{"formula": "NaCa6Ni3O12", "sg": "No. 5", "xc": "r2SCANh", "remark": "the magnetic order is undecided", "net moment [μB per atom]": 0.05}
{"formula": "2H-tungsten sulfoselenide", "sg": "No. 186", "xc": "r2SCAN+rVV10", "net moment [μB per atom]": 0.00}
{"formula": "Ga2Ge3N4", "sg": "P1", "xc": "DFT (r2SCAN)", "density [g/cm³]": 5.54, "energy above competing phases [meV/atom]": 68}
{"formula": "Sb2SiS5", "sg": "No. 107", "xc": "r2SCAN+rVV10", "density [g/cm³]": 3.54, "energy above competing phases [meV/atom]": 218, "cohesive energy [eV/atom]": 3.49}
{"formula": "Gd2TaO5", "sg": "No. 12", "xc": "DFT (r2SCAN)", "largest atomic moment [μB]": 6.87, "magnetisation [T]": 0.00, "lead of parallel spins over the best other order [meV per magnetic atom]": -3}
{"formula": "AlBN2", "sg": "No. 26", "xc": "DFT (r2SCAN)", "computed band gap [eV]": 2.75}
{"formula": "Ti5ReO12", "sg": "No. 13", "xc": "r2SCAN+U", "energy of formation [eV per atom]": -2.98}
{"formula": "Zr2CuSi", "sg": "No. 127", "xc": "DFT (r2SCAN)", "volume [Å³ per atom]": 17.6}
{"formula": "HfCuAg2", "sg": "No. 63", "xc": "DFT (r2SCAN)", "density [g/cm³]": 11.24, "energy above competing phases [meV/atom]": 148, "cohesive energy [eV/atom]": 3.95, "states at Fermi level [per eV per atom]": 0.65}
{"formula": "LaYRhAl4Si2", "sg": "No. 129", "xc": "DFT (r2SCAN)", "bulk modulus [GPa]": 93}
{"formula": "magnesium thioaluminate (MgAl2S4)", "sg": "No. 91", "case": "without spin polarization", "xc": "r2SCAN+rVV10", "computed band gap [eV]": 2.88, "measured": "MgAl2S4 (Pnma): band gap = 4.14 eV (single crystal, 300 K, optical energy gap)"}
{"formula": "vanadium ditelluride (VTe2)", "sg": "No. 58", "xc": "r2SCAN+rVV10", "density [g/cm³]": 6.48, "cohesive energy [eV/atom]": 3.84}
{"formula": "Tl6Se2S(2-1-11)", "sg": "No. 147", "xc": "r2SCAN+rVV10", "remark": "perhaps lowered by a distortion", "surface energy [J/m²]": 0.34}
{"formula": "Y2Cu5Bi", "sg": "Imm2", "xc": "DFT (r2SCAN)", "density [g/cm³]": 7.78, "energy above competing phases [meV/atom]": 213, "cohesive energy [eV/atom]": 3.96, "states at Fermi level [per eV per atom]": 0.54}
{"formula": "NbPdS3", "sg": "P2/m", "xc": "r2SCAN+rVV10", "energy of formation [eV per atom]": -0.87}
{"formula": "CaVN2", "sg": "No. 166", "xc": "DFT (r2SCAN)", "volume [Å³ per atom]": 10.9}
{"formula": "tin(II) chloride phosphate (Sn2(PO4)Cl)", "sg": "No. 2", "xc": "r2SCAN+rVV10", "volume [Å³ per atom]": 18.1, "measured": "Sn2(PO4)Cl (Ama2): volume = 17.37 Å³/atom (diffraction)"}
{"formula": "Fe4CoSiB2", "sg": "No. 140", "xc": "DFT (r2SCAN)", "shear modulus [GPa]": 110, "Young's modulus [GPa]": 281}
{"formula": "Na6Li2Co5MnW6O28", "sg": "No. 8", "xc": "hybrid DFT (HSE06)", "computed band gap [eV]": 2.52}
{"formula": "In2SiTe5", "sg": "P-1", "xc": "r2SCAN+rVV10", "energy of formation [eV per atom]": -0.24}
{"formula": "Zn2ScAlS5", "sg": "No. 160", "xc": "optB86b-vdW", "energy of formation [eV per atom]": -1.19}
{"formula": "Co3AuO6", "sg": "C2/m", "xc": "r2SCAN+U", "volume [Å³ per atom]": 9.8}
{"formula": "SrMgAsF", "sg": "No. 129", "case": "light: 450, lifetime: 1, gap: HSE06, bands: semilocal", "xc": "AMSET (on r2SCAN's bands)", "mobility of electrons in the cell [cm²/(V s)]": 33.6, "mobility of holes in the cell [cm²/(V s)]": 8.7}
{"formula": "NaBaAlWO6(10-10)", "sg": "No. 186", "xc": "DFT (r2SCAN)", "surface energy [J/m²]": 0.73}
{"formula": "MnFe6In4TiO18", "sg": "No. 18", "xc": "r2SCAN+U", "energy of formation [eV per atom]": -1.93}
{"formula": "Mn2Co2Al3", "sg": "I4/mmm", "case": "double counting: fixed, kelvin: 600", "xc": "r2SCAN+DMFT at 600 K with a fixed double counting, paramagnetic", "paramagnet's gap by DMFT [eV]": 0.0, "largest instantaneous local moment along one axis by DMFT [μB]": 2.83}
{"formula": "ScZrTa4C4", "sg": "No. 166", "xc": "the RPA on formation and cohesion (on r2SCAN's orbitals)", "cohesive energy by the RPA [eV per atom]": 7.84}
{"formula": "YBe[BO3(OH)](OH)", "sg": "No. 4", "xc": "r2SCAN+rVV10", "volume [Å³ per atom]": 8.2}
{"formula": "Zr2Fe2In", "sg": "Cmmm", "xc": "DFT (r2SCAN)", "remark": "the magnetic order is undecided", "net moment [μB per atom]": 0.00}
{"formula": "TiMnH", "sg": "No. 51", "case": "double counting: fixed, bands: r2scan, kelvin: 600", "xc": "r2SCAN+DMFT at 600 K with a fixed double counting, paramagnetic", "paramagnet's gap by DMFT [eV]": 0.0, "paramagnet's largest lasting local moment along one axis by DMFT [μB]": 1.68, "largest instantaneous local moment along one axis by DMFT [μB]": 2.47}
{"formula": "SiSe3", "sg": "No. 64", "xc": "r2SCAN+rVV10", "net moment [μB per atom]": 0.00}
{"formula": "MgCoC", "sg": "No. 129", "xc": "DFT (r2SCAN)", "energy of formation [eV per atom]": 0.28}